Computed values

Co$_2$AlSi (No. 225), (110)-plane biaxial strain: +1.6%, cell clamped out of plane by r2SCAN → average DOS within approximately ±0.2 eV of the Fermi level 0.260 states/eV per atom, Fermi velocity averaged over the Fermi surface 7.074 10⁵ m/s, spin polarization ratio near the Fermi energy 51.10 %, largest local magnetic moment (spin contribution) 0.760 μ_B, E$_{strain}$ 8.564 meV per atom, mean biaxial stress (tension positive) 7.619 GPa
K$_2$MnCl$_4$Br$_2$ (No. 139) by r2SCAN (remark: without LO-TO splitting) → maximum zone-center phonon frequency (no LO-TO splitting) 349 cm^-1
CoCrN2 (P63mc) by PET-OMat-S (machine-learned potential) → C44 71.61 GPa, Voigt-Reuss-Hill Poisson ratio ν$_{VRH}$ 0.300, longitudinal wave velocity of the polycrystalline aggregate 8.239 km/s, aggregate shear-wave velocity V$_S$ 4.406 km/s, Debye characteristic temperature from elastic data 715.6 K
Na$_3$TeF (No. 221), at 6 GPa by r2SCAN → lattice constant a 4.463 Å, crystallographic density D$_x$ 4.027 g/cm3, mean NN distance 2.416 Å, smallest first-neighbour distance of tellurium 3.156 Å, longest Te bond length in the first coordination shell 3.156 Å, relative volume change -12.60 % [measured: Na3TeF (Pm-3m) at ambient pressure: a = 4.703 Å (powder, X-ray diffraction)]